Simulation summary

zinc-blende AlSb (110), thickness t = 19.6 Å by WC -> conduction band minimum below the vacuum level 4.29 eV; vs experiment: electron affinity 3.65 eV (single crystal, (110) face, photoelectric threshold minus gap)
In3Ga3S2Se4 (Cm), two-dimensional structure, 1L by HSE06@PBE (remark: doubtful) -> conduction band minimum below the vacuum level 3.94 eV
BP (P-6m2), sheet, 2 layers by DFT-r2SCAN (remark: doubtful) -> conduction band minimum below the vacuum level 4.40 eV
SiO2, thin film exposing the (001) face, t ≈ 7 Å, outermost O atoms replaced with S by r2SCAN+rVV10 -> conduction band minimum below the vacuum level 4.06 eV
In2GaAl2P5 (R3m), (11-20) surface, 8.0 Å film by DFT (LDA) -> conduction band minimum below the vacuum level 4.32 eV
MoSe2, P substituting for Se in a sheet, 4.17% P by HSE03 -> conduction band minimum below the vacuum level 5.37 eV
YTaO4 (100) (I-4m2), thickness t = 8.0 Å by DFT-PBE -> conduction band minimum below the vacuum level 3.00 eV
HfO2, thin film exposing the (100) face, approximately 10 Å thick by DFT-PBE -> conduction band minimum below the vacuum level 3.51 eV
BaAl2Si2 (Pnma), (010) surface, 8.5 Å film by DFT-PBE -> conduction band minimum below the vacuum level 3.23 eV
W2MoS6 (Cm), two-dimensional structure, 1L by AM05 -> conduction band minimum below the vacuum level 4.18 eV
CdI2-type MgI2 (P-3m1), two-dimensional structure, thickness of 2 layers by HSE06+D3(BJ) -> conduction band minimum below the vacuum level 2.46 eV
cinnabar CdTe (10-10), thickness t = 17.0 Å by DFT-PBE -> conduction band minimum below the vacuum level 4.07 eV; vs experiment: CdTe (F-43m): electron affinity 4.28 eV